Computed values

SrCaSn2TeS3 in Pm / HSE06 / mean atomic volume: 29 Å3/atom
ferroelectric LiNbO3 in R3c, -1% biaxial strain in the (11-20) plane / N12 / calculated band gap Eg: 3.7 eV; vs expt.: unstrained LiNbO3 (ferroelectric, R3c): optical gap = 3.78 eV (direct, optical absorption)
In2Ga2STe3 in P3m1, biaxially strained by +1.5% in the (0001) plane / r2SCAN+D3(BJ) / a-axis lattice constant: 4.146 Å / lattice constant c: 16.84 Å / D_calc: 5.192 g cm⁻³ / average nearest-neighbour interatomic distance: 2.627 Å / distance from gallium to the closest atom in its first coordination shell: 2.431 Å / longest Ga–X distance (X = first-shell neighbor): 2.688 Å
CaMgSF2 in P4mm / r²SCAN (remark: doubtful) / harmonic average of the effective mass of holes over crystal directions: 0.855 mₑ
Ba2CdTeO6 in R-3, biaxially strained by +2.4% in the (0001) plane / PBEsol (remark: without LO-TO splitting) / maximum zone-center phonon frequency (no LO-TO splitting): 659 cm⁻¹; vs expt.: unstrained Ba2CdTeO6 (Fm-3m): highest zone-centre phonon = 745 cm⁻¹ (powder, Raman)
Ga2AlP2N in I-4m2 / r²SCAN / D_calc: 3.938 g cm⁻³ / average nearest-neighbour interatomic distance: 2.195 Å / a-axis lattice constant: 3.648 Å / lattice constant c: 15.36 Å / avg. NN distance at the N site (4 neighbors): 2.075 Å
In2BP3 in I-4m2, +1.5% uniaxial deformation along [001] / PBEsol / mean atomic volume: 20 Å3/atom
NaSr2AcSe4 in P2/m / PBEsol / effective mass of electrons: 0.43 mₑ
K2MoOBr5 in I4mm / PBEsol / lowest zone-centre optic mode frequency (negative when imaginary): -32.67 cm⁻¹
Lu2HfO5 in C2/c / SevenNet-l3i5 (machine-learned potential) / lowest zone-centre optic mode frequency (negative when imaginary): 80.61 cm⁻¹
stannite-type CZGeS, +0.8% uniaxial deformation along [001] / r²SCAN / E_strain: 0.233 meV/atom / uniaxial normal stress (compression negative): 0.508 GPa
Bi2ScAlO6 in R3 / r²SCAN (remark: doubtful) / harmonic average of the effective mass of holes over crystal directions: 2.326 mₑ